PET-OMat-S (machine-learned potential) run on InAl2N3 in P3m1 finished: atomic volume = 12.4 A^3/atom
MACE-MPA-0 (machine-learned potential) run on Ca2H3PO6 in P-62m, +3.6% uniaxial strain along [0001] finished: atomic volume = 11.4 A^3/atom
DFT (PBEsol) run on CdZnSn₂O₆ in R3 finished: atomic volume = 12.2 A^3/atom
DFT (PBEsol) run on Zn₂SnSiO₆ in R3, (112̄0) in-plane biaxial strain of +2% finished: atomic volume = 10.1 A^3/atom
PET-OMat-S (machine-learned potential) run on Ni₅Se₈ in C2/m finished: atomic volume = 17.6 A^3/atom
DFT (PBE) run on TiFeGe in Ima2 finished: atomic volume = 13.8 A^3/atom
GFN1-xTB (tight binding) run on Ga₄P₃As in Cm finished: atomic volume = 22.8 A^3/atom
PET-MAD-S 1.6 (machine-learned potential) run on hcp lanthanum metal in P6₃/mmc (remark: doubtful: it relaxed to a cell whose proportions differ from the given one's by over 8%) finished: atomic volume = 36.7 A^3/atom; vs measured: La (Fm-3m): volume 37.13 Å³/atom (diffraction)
DFT (PBEsol) run on MnZnSe₂ in P3m1, (112̄0) in-plane biaxial strain of -0.8% finished: atomic volume = 23.3 A^3/atom
DFT-LDA run on MoTa₃O₈ in Cm, at 6 GPa finished: atomic volume = 12.5 A^3/atom
DFT (PBE) run on In5P2As2Sb in R3m finished: atomic volume = 29.6 A^3/atom
PET-OMat-S (machine-learned potential) run on ErAl₂Ge₂ in P3̄m1 finished: atomic volume = 20.8 A^3/atom
DFT (PBE) run on Li₂TaNbO₆ in R3̄, (112̄0) in-plane biaxial strain of -3% finished: atomic volume = 10.4 A^3/atom
MACE-MPA-0 (machine-learned potential) run on ScSbO4 in I41/amd finished: atomic volume = 13.4 A^3/atom
DFT-LDA run on InVN₂Cl₂ in Cm finished: atomic volume = 17.8 A^3/atom
PET-OMat-S (machine-learned potential) run on TaVO₅ in Pm finished: atomic volume = 13.0 A^3/atom; vs measured: TaVO5 (Pnma): volume 16.19 Å³/atom (diffraction)
PBE+D3(BJ) run on Ba₃NP in Pm3̄m finished: atomic volume = 31.8 A^3/atom
r²SCAN+rVV10 run on LaCrGe3 in P63/mmc, -1% biaxial strain in the (0001) plane (remark: doubtful) finished: atomic volume = 19.0 A^3/atom; vs measured: unstrained LaCrGe3 (P63/mmc): volume 19.20 Å³/atom (295 K, diffraction)
DFT (PBE) run on K₂TaNbO₆ in R3m, (0001) in-plane biaxial strain of -2.25% finished: atomic volume = 12.8 A^3/atom
DFT (PBEsol) run on GeSi₇ in Pmm2, at 2 GPa finished: atomic volume = 19.9 A^3/atom
PET-OMat-S (machine-learned potential) run on rock-salt CsCl in Fm-3m, at 6 GPa finished: atomic volume = 34.4 A^3/atom; vs measured: CsCl (Fm-3m) at ambient pressure: volume 43.24 Å³/atom (diffraction)
MACE-MPA-0 (machine-learned potential) run on Ta₃Al₃C₅ in P6₃/mmc, +1% uniaxial deformation along [11̄00] finished: atomic volume = 11.3 A^3/atom
DFT (PBEsol) run on cubic rubidium triiodoplumbate in Pm3̄m finished: atomic volume = 48.4 A^3/atom
DFT (PBE) run on AgNiAsI in R3m finished: atomic volume = 22.4 A^3/atom
r2SCAN meta-GGA run on GaAlP2 in P3m1, at 6 GPa finished: atomic volume = 19.2 A^3/atom
PET-MAD-S 1.6 (machine-learned potential) run on WMoN in I4₁md, +1% uniaxial deformation along [110] finished: atomic volume = 12.0 A^3/atom
Tersoff (force field) run on Si₅Ge₃ in P4̄3m, (110) in-plane biaxial strain of -2% finished: atomic volume = 20.3 A^3/atom
DFT (PBEsol) run on CdHg₃Se₂Te₂ in Pm finished: atomic volume = 31.6 A^3/atom
PET-OMAD-S (machine-learned potential) run on GeSi₃O₈ in C2/m, (100) in-plane biaxial strain of +2% finished: atomic volume = 8.4 A^3/atom
DFT (PBEsol) run on natroxalate (NaCO₂) finished: atomic volume = 11.9 A^3/atom; vs measured: volume 11.71 Å³/atom (140 K, diffraction)
PET-OMAD-S (machine-learned potential) run on Al₅N₂PAs₂ in R3m, -0.8% uniaxial deformation along [0001] finished: atomic volume = 16.8 A^3/atom
PET-OMat-S (machine-learned potential) run on YScGa2N4 in P2/m finished: atomic volume = 11.5 A^3/atom